First-principles data

PET-OMat-S (machine-learned potential) gives tetragonal MgNaAs [P4/nmm] (+2% biaxial strain in the (001) plane) a cell volume per atom of 24.1 Å³ per atom. In experiments on unstrained MgNaAs (P4/nmm), the volume is 23.26 Å³/atom (diffraction).